Q: What does r2SCAN give for GaZn2Ge (R3m) (remark: doubtful)?
A: The atomic volume is 17.9 Å^3/atom.

Task: estimate the RS-DDH result for rhombohedral CsZn2BO3Cl2 (R32, no. 155) (-1% (0001) biaxial strain).
Answer: computed band gap Eg 7.68 eV

Task: estimate the PBEsol+DMFT result for VAu4 (C2/m).
Answer: largest paramagnetic-state d-shell local moment at long times 2.781 Bohr magnetons and highest instantaneous on-site magnetic moment of the d electrons 3.099 Bohr magnetons

Q: What does MACE-MPA-0 (machine-learned potential) give for Y2InCu3O6 (C2/m)?
A: The atomic volume is 15.5 Å^3/atom.

Q: What does PBEsol give for MgNaAgSnS4 (I-4)?
A: The K0 is 47 GPa.

Q: What does PBEsol give for Ca2Rh3Cd (R-3m) (on the lattice of Ca2Rh3Zn)?
A: The electronic density of states near the Fermi level (within about 0.2 eV) is 0.701 states/eV per atom.

Task: estimate the PBEsol result for tetragonal Mo2RhAl (P4/mmm, no. 123) (remark: without LO-TO splitting).
Answer: highest Γ-point phonon frequency 324 cm⁻¹

Task: estimate the HSE06 result for HfO2 (P42/nmc).
Answer: lattice constant a 3.556 Å, lattice parameter c 5.152 Å, calculated density 10.73 g/cc, average nearest-neighbor distance 2.053 Å, shortest O–neighbor distance in the first coordination shell 2.053 Å and maximum distance from O to its first-shell neighbors 2.053 Å
Measurements on HfO2 (phase not stated) find a density of 10.108 g/cm³ (X-ray diffraction).

Q: What does r2SCAN give for orthorhombic Mg3CdS4 (Cmmm, no. 65)?
A: The lowest optical-branch frequency at the BZ center (negative for an imaginary mode) is 91.12 cm⁻¹, the direction-averaged lattice contribution to the thermal conductivity at 300 K is 4.648 W/m-K and the κl,avg (300 K, no isotope scattering) is 4.707 W/m-K.

Task: estimate the HSE06 result for tetragonal W8AlB3 (P422, no. 89).
Answer: electronic density of states near the Fermi level (within about 0.4 eV) 0.434 states/eV per atom, G_Hill 154.3 GPa, polycrystalline Young's modulus (Hill) 400.1 GPa, highest zone-center phonon frequency of the computed cell 592.5 cm⁻¹, Poisson's ratio from the Hill-averaged bulk and shear moduli 0.296 and polycrystalline longitudinal sound velocity 5.698 km/s

Q: What does SevenNet-l3i5 (machine-learned potential) give for tetragonal SrAg5Zn (I-4m2, no. 119)?
A: The E_f is -0.17 eV atom⁻¹.

Task: estimate the BEEF-vdW result for monoclinic NaLi3B2F10 (C2/m, no. 12) (+1% (001) biaxial strain).
Answer: computed band gap Eg 7.21 eV

Task: estimate the PBEsol result for cubic CuAgZnIn (F-43m, no. 216).
Answer: electronic density of states near the Fermi level (within about 0.2 eV) 0.184 states/eV per atom, elastic stiffness constant C11 102.9 GPa, elastic stiffness constant C12 104.9 GPa and elastic stiffness constant C44 32.60 GPa

Q: What does r2SCAN give for 211 MAX phase V2AlC?
A: The lattice constant a is 2.886 Å, the lattice parameter c is 13.12 Å, the calculated density is 4.945 g/cc, the average nearest-neighbor distance is 2.188 Å and the min. NN distance for V is 2.009 Å.
Experiment gives it a = 2.91, c = 13.19 Å (MAX phase) and a density of 4.81 g/cm³ (polycrystal).

Q: What does PBEsol give for trigonal Ta6CN2 (P-31m, no. 162)?
A: The E_f is -0.92 eV atom⁻¹.

Task: estimate the r2SCAN result for trigonal MnNi3Ga2 (P-3m1, no. 164) (-0.75% (0001) biaxial strain).
Answer: lattice strain perpendicular to the (0001) planes 0.469 %

Q: What does rVV10 give for trigonal ZrHfS3Te (P3m1, no. 156)?
A: The atomic volume is 25.2 Å^3/atom.

Q: What does PBEsol give for orthorhombic BeCa2O3 (Imm2, no. 44)?
A: The atomic volume is 11.3 Å^3/atom.

Task: estimate the PBEsol result for rhombohedral SrMgCuGa (R3m, no. 160).
Answer: E_f -0.19 eV atom⁻¹

Task: estimate the PBEsol result for Na2YScSeS3 (Pm).
Answer: E_f -1.79 eV atom⁻¹

Q: What does HSE06 give for trigonal Ru2NiAl3 (P-3m1, no. 164) ((0001)-plane biaxial strain: +4.5%, cell clamped out of plane)?
A: The computed band gap Eg is 0.00 eV.

Q: What does r2SCAN+D3(BJ) give for tetradymite-type Sb2SeTe2 (R-3m) (at 4 GPa)?
A: The volumetric change is -8.743 %.

Q: What does HSE06 give for monoclinic Ag2Ga2SSe3 (C2, no. 5) ((001)-plane biaxial strain: +1.6%, cell clamped out of plane)?
A: The average nearest-neighbor distance is 2.437 Å, the shortest Ga–neighbor distance in the first coordination shell is 2.328 Å and the maximum distance from Ga to its first-shell neighbors is 2.442 Å.

Q: What does PBEsol give for orthorhombic KAuSe (Pnma, no. 62)?
A: The E_f is -0.67 eV atom⁻¹.

Q: What does rVV10 give for 2H-NbS2 (P63/mmc, no. 194)?
A: The atomic volume is 19.7 Å^3/atom.

Task: estimate the HSE06 result for monoclinic ScTaO4 (C2/m, no. 12).
Answer: E_f -3.34 eV atom⁻¹

Task: estimate the LDA result for trigonal MgYZnGe2 (P3m1, no. 156).
Answer: electronic density of states near the Fermi level (within about 0.2 eV) 0.426 states/eV per atom

Task: estimate the HSE06 result for tetragonal ScAl2Si (I4/mmm, no. 139).
Answer: atomic volume 16.7 Å^3/atom

Task: estimate the OFR2 result for BaCu2Bi2 (P4/nmm).
Answer: atomic volume 24.7 Å^3/atom

Task: estimate the PBEsol result for orthorhombic NbRh (Cmmm, no. 65).
Answer: electronic density of states near the Fermi level (within about 0.2 eV) 0.901 states/eV per atom, mean magnitude of the group velocity on the Fermi surface 4.018 10⁵ m/s, polarization-averaged intraband plasma energy 5.801 eV and direction-averaged ρλ 7.336 10⁻¹⁶ Ω m²

Task: estimate the r2SCAN result for C49 ZrSi2.
Answer: atomic volume 16.8 Å^3/atom
In experiments on it, the volume is 16.79 Å³/atom (diffraction).

Task: estimate the HSE06 result for trigonal Cd5HgS2Te4 (P3m1, no. 156).
Answer: me* 0.10 m₀